- RbNa3SnO4 [#88]: r2SCAN meta-GGA volume 17.0 Å3/atom [experiment: volume = 17.18 Å³/atom (diffraction)]
- Ti3Rh4Si [#51]: r2SCAN meta-GGA volume 14.2 Å3/atom
- FrBi2S4 [#2]: r²SCAN+rVV10 volume 29.7 Å3/atom
- Tl2Ag2SnTe4 [#42]: r²SCAN+rVV10 volume 30.7 Å3/atom
- P2Se [#11]: r²SCAN+rVV10 volume 21.3 Å3/atom
- Sc3HfN4 [#65]: r2SCAN meta-GGA volume 11.4 Å3/atom
- CsPuAu2Sb2 [#164]: r²SCAN+rVV10 volume 30.6 Å3/atom
- BaFe4InO7 [P21]: r²SCAN+U volume 13.4 Å3/atom
- Ba5OSe4 [#79]: r²SCAN+rVV10 volume 33.2 Å3/atom
- ScMg3Au12 [#123]: r2SCAN meta-GGA volume 17.6 Å3/atom
- C2H12F5N6Sb [C2/m]: r²SCAN+rVV10 volume 10.0 Å3/atom [experiment: volume = 10.76 Å³/atom (295 K, diffraction)]
- Rb4NaHg3F12 [#229]: r2SCAN meta-GGA volume 17.9 Å3/atom
- LaAg2F11 [Ibam]: r2SCAN meta-GGA volume 16.3 Å3/atom
- Cs3Er2PuS6 [#12]: r²SCAN+rVV10 volume 28.7 Å3/atom
- CsKTlSb [#38]: r²SCAN+rVV10 volume 43.9 Å3/atom
- C7H4ClFO [#14]: r²SCAN+rVV10 volume 11.2 Å3/atom